DFT results

Compound  Space group  Method  Volume [Å³ per atom]  experiment
Cu5Al9TiS20  R-3m  DFT-r2SCAN  17.4  -
In2MgCl6  #146  r2SCAN+rVV10  26.2  -
AgGa2Si2AsP4  C2  DFT-r2SCAN  20.2  -
ordered Mg0.5Cd0.5I2  #82  DFT-r2SCAN  43.3  -
NiCo3  #194  DFT-r2SCAN  10.6  -
Al3V8B11O33  #155  DFT-r2SCAN  8.7  -
Re4RuAl3  P4/mmm  DFT-PBEsol  13.9  -
SrZn2Sb2  Pnma  r2SCAN+rVV10  26.0  SrZn2Sb2 (P-3m1): volume 27.06 Å³/atom (diffraction)
Pb2Pd3S2  #166  DFT-r2SCAN  20.8  -
RhLaSi  #198  DFT-r2SCAN  21.8  -
Hf3CN  #148  DFT-r2SCAN  14.2  -
Cd11Na  #141  DFT-r2SCAN  23.1  -